crystal & symmetry & system & method & remark & volume [Å^3/atom] & lab value \\
\hline
Al4CoPt3 & No. 146 & - & r2SCAN+rVV10 & - & 13.8 & - \\
monoclinic barium bismuthate & No. 12 & +1% isotropic strain within the (001) plane & SevenNet-l3i5 (machine-learned potential) & - & 17.4 & unstrained BaBiO3 (C2/m): volume 16.51 Å³/atom (diffraction) \\
wurtzite beryllium selenide & - & -1.5% isotropic strain within the (11-20) plane & DFT-PBEsol & - & 16.5 & - \\
CaMg2P2 & No. 164 & - & DFT-PBEsol & - & 21.1 & - \\
CuNi2Sn & No. 139 & - & DFT-HSE06 & doubtful: it relaxed to a cell whose proportions differ from the given one's by over 8% & 13.0 & CuNi2Sn (Fm-3m): volume 13.05 Å³/atom (diffraction) \\
B2 AlPd & - & - & DFT-r2SCAN & - & 14.2 & - \\
MgZn5S6 & P3m1 & - & SCAN+rVV10 & doubtful: the cell isn't fully relaxed & 19.7 & - \\
BaO6PRh & No. 149 & - & DFT-HSE06 & - & 13.3 & - \\
bismuth sulfobromide & No. 11 & +1.6% isotropic strain within the (100) plane & r2SCAN+D4+SOC & - & 30.7 & unstrained BiSBr (Pnma): volume 26.00 Å³/atom (diffraction) \\
aluminum nitride & No. 136 & -2% isotropic strain within the (110) plane & DFT-r2SCAN & - & 10.5 & unstrained AlN (P63mc): volume 10.43 Å³/atom (diffraction) \\
Ir3Mg & No. 44 & pressure: 12 GPa & HISS+SOC & - & 13.5 & - \\
InBiO2 & C2/m & - & DFT-PBEsol & - & 16.7 & - \\